Calculated properties

Within MACE-MPA-0+D3(BJ) (machine-learned potential), RbLiTeBr$_{4}$Cl$_{2}$ in C2 (on the lattice of CsLiTeBr4Cl2) is found to have a bulk modulus K of 8 GPa.

TiSiC$_{2}$ in P6$_{3}$mc was studied in PBEsol, where its lowest zone-centre optic mode frequency (negative when imaginary) equals 75.72 cm-1.

Zr$_{3}$TiC$_{2}$Ga$_{2}$ in P3m1 (on the lattice of Zr3TiC2Sn2) was studied in PBEsol, where its average DOS within approximately ±0.2 eV of the Fermi level equals 0.341 states/eV per atom, its Voigt–Reuss–Hill shear modulus equals 82.89 GPa, its Hill-averaged Young's modulus equals 195.7 GPa, its single-crystal elastic constant C11 equals 244.6 GPa, its single-crystal elastic constant C12 equals 49.20 GPa and its single-crystal elastic constant C13 equals 39.56 GPa.

Ta$_{15}$Co in Cmmm was studied in HSE06, where its computed bandgap equals 0.00 eV.

SnGaF5 in C2/c was studied in PBEsol, where its computed bandgap equals 3.57 eV.

C$_{16}$H$_{10}$HgN$_{4}$O$_{2}$ in P-1 was studied in LDA, where its electron effective mass equals 1.11 m0.

Ti$_{5}$Au$_{7}$ in C2/m was studied in PBEsol+SOC, where its average DOS within approximately ±0.4 eV of the Fermi level equals 1.029 states/eV per atom, its maximum site-projected spin moment equals 0.448 μ_B and its magnitude of the largest atomic orbital magnetic moment equals 0.008 μ_B.

Within PBEsol, Ta$_{2}$Mo$_{5}$ in R-3m is found to have a volume of 15.9 Å^3/atom.

Within HSE06+D3(BJ), ruthenium(III) iodide in P6$_{3}$/mcm (+1.5% shear strain between [0001] and [1-100]) (remark: doubtful: the cells may be in different spin or electronic states, so their differences needn't come from the stated change) is found to have an average DOS within approximately ±0.2 eV of the Fermi level of 0.160 states/eV per atom.

rhombohedral BiAlO$_{3}$ (+1.2% uniaxial strain along [11-20]) was studied in PBEsol, where its volume equals 11.1 Å^3/atom.

Mn$_{3}$Pt in P-4m2 was studied in r²SCAN, where its average DOS within approximately ±0.4 eV of the Fermi level equals 0.626 states/eV per atom and its maximum site-projected spin moment equals 3.379 μ_B. Experimentally, Mn3Pt (Pm-3m) has an ordered moment of 3 μB (for Mn, 77 K, neutron powder diffraction).

Within r²SCAN, Au$_{2}$CuSn$_{4}$ in C2/m (+3% biaxial strain in the (010) plane) (remark: doubtful) is found to have a shortest Cu–neighbor distance in the first coordination shell of 2.717 angstrom.